1. orthorhombic ScY2AlN4 [Cmmm]: LDA (remark: doubtful: the gap is so narrow that the bands may be inverted) mean electron effective mass 0.16 m_e
2. tetragonal CdPbSe2 [P-4m2]: LDA mean electron effective mass 0.28 m_e
3. matlockite-type SrFCl [P4/nmm]: AM05 mean electron effective mass 0.55 m_e
4. trigonal In2AlN3 [P-3m1], [0001] axis strained uniaxially by +2.4%: PBE mean electron effective mass 0.11 m_e
5. trigonal ScInN2 [P3m1]: r2SCAN mean electron effective mass 0.22 m_e
6. Zr2N2S [P-3m1], +1% biaxial strain in the (0001) plane: LDA mean electron effective mass 0.44 m_e
7. cubic InCl [Fm-3m]: PBEsol mean electron effective mass 0.25 m_e
8. HgF2 [Fm-3m], at 3 GPa: r2SCAN mean electron effective mass 0.31 m_e
9. rhombohedral ScCuO2: TASK mean electron effective mass 0.69 m_e
10. NaTaN2 [R-3m], -2.4% biaxial strain in the (11-20) plane: r2SCAN mean electron effective mass 0.57 m_e
11. B3 AlAs, P = 4 GPa: r2SCAN mean electron effective mass 0.30 m_e; vs lab value: AlAs (F-43m) at ambient pressure: electron mass 0.34 m_e (300 K, density-of-states, per valley)
12. tetragonal LiPN2 [I-42d], P = 5 GPa: PBEsol+D3 mean electron effective mass 0.43 m_e
13. rhombohedral NaSbN2 [R-3m]: SCAN mean electron effective mass 0.21 m_e
14. cubic BAs [F-43m], +2.4% (111) biaxial strain, out-of-plane dimension fixed: r2SCAN mean electron effective mass 0.30 m_e
15. wurtzite ZnS, -3% (0001) biaxial strain, out-of-plane dimension fixed: PBEsol mean electron effective mass 0.18 m_e; vs lab value: unstrained ZnS (P63mc): electron mass 0.28 m_e (experimental value quoted from Madelung's 1992 compilation)
16. rhombohedral GaAlO3 [R3m], +1% (0001) biaxial strain, out-of-plane dimension fixed: LDA (remark: doubtful: it relaxed to a cell whose proportions differ from the given one's by over 8%) mean electron effective mass 0.30 m_e
17. rhombohedral CdCO3 [R-3c], lattice fixed to that of ZnCO3: PBEsol mean electron effective mass 0.71 m_e
18. 2H-GeC, P = 1.5 GPa: GFN1-xTB (tight binding) mean electron effective mass 0.36 m_e
19. MgZn3Se4 [I-42m]: r2SCAN mean electron effective mass 0.15 m_e
20. zinc-blende InP, [001] axis strained uniaxially by -0.75%: revPBE mean electron effective mass 0.03 m_e; vs lab value: unstrained InP (zincblende, F-43m): electron mass 0.077 m_e (300 K)
21. monoclinic Cu3AlIn2O6 [C2/m]: PBEsol mean electron effective mass 0.53 m_e
22. tetragonal Na2HgO2 [I4/mmm], -4.5% (001) biaxial strain, out-of-plane dimension fixed: PBE+D3(BJ) mean electron effective mass 0.58 m_e
23. anatase (TiO2), ε_biax = +1% in the (001) plane: PBEsol mean electron effective mass 0.56 m_e; vs lab value: unstrained TiO2 (anatase, I41/amd): electron mass 1 m_e (smallest effective mass, slightly oxygen-deficient)
24. CdZnSe2 [P-4m2]: PBEsol mean electron effective mass 0.07 m_e